DFT results

Calculations on Si$_4$Ge$_2$CSn (#156) (P3m1 order with 27% unlike pairs) with PET-MAD-S 1.6 (machine-learned potential) yield a volume of 19.7 Å³/atom.
Calculations on Ba$_2$TiSnO$_6$ (#38) (+2.4% uniaxial strain along [100]) with PET-OMat-S (machine-learned potential) yield an energy relative to the unstrained cell of 4.575 meV/atom and a uniaxial stress, positive in tension of 4.216 GPa.
With PBEsol, we obtain for alpha-LiBi (at 4 GPa) a lattice constant a of 3.274 Å, a lattice constant c of 3.946 Å, a density of 8.477 g/cm³, a mean distance to the nearest neighbour of 3.042 Å, a shortest distance from Li to its first shell of neighbours of 3.042 Å and a longest distance from Li to its first shell of neighbours of 3.274 Å. When LiBi (tetragonal, P4/mmm) at ambient pressure is measured, the density is 7.43 g/cm³ (X-ray). When LiBi (α, tetragonal, P4/mmm) at ambient pressure is measured, a = 3.361, c = 4.247 Å.
Calculations on Mn6SnGeC2 (P4/mmm) with PBE yield a net magnetic moment of 0.64 μB/atom. Experiment gives MnSn0.166667Ge0.166667C0.333333 (alloy, Pm-3m) a saturation moment per atom of 0.144 μB (1.8 K, isothermal magnetization M(H)).
With rVV10, we obtain for MgGeO2 (P4/nmm) a density of 3.839 g/cm³, a mean distance to the nearest neighbour of 2.019 Å, a lattice constant a of 3.844 Å, a lattice constant c of 7.549 Å and a mean distance from the Mg site to its 4 nearest neighbours of 1.973 Å.
Calculations on FePtNi$_2$ (#10) with SevenNet-0 (machine-learned potential) yield a shear modulus (Hill average) of 56.47 GPa, a Young's modulus (Hill average) of 152.8 GPa, a Poisson's ratio (Hill average) of 0.353, a longitudinal speed of sound in a polycrystal of 4.493 km/s, a transverse speed of sound in a polycrystal of 2.143 km/s and an elastic Debye temperature of 309.7 K.
Calculations on Hg$_2$Sn (#225) with r2SCAN+rVV10 yield a lowest optical phonon at the zone centre (negative if imaginary) of 61.85 cm⁻¹.
Calculations on PdCo$_3$GeSi$_3$ (#146) (+1% biaxial strain in the (0001) plane) with PBE yield a strain normal to the (0001) plane of -0.787 %.
With PBE, we obtain for ZnIn$_2$Te$_4$ (#82) (-1.6% biaxial strain in the (001) plane) a volume of 34.6 Å³/atom.
Calculations on 2H-CuAlO$_2$ (+2% biaxial strain in the (0001) plane) with PBEsol (remark: doubtful) yield a strain normal to the (0001) plane of -0.670 %.
Calculations on rock-salt InN (#225) (-0.75% biaxial strain in the (001) plane) with MACE-MPA-0 (machine-learned potential) yield an energy relative to the unstrained cell of 1.348 meV/atom and a mean in-plane stress, positive in tension of -2.281 GPa.
With PW91, we obtain for W$_2$MoSi$_6$ (#21) (+4.5% shear strain between [001] and [010]) a theoretical band gap of 0.00 eV.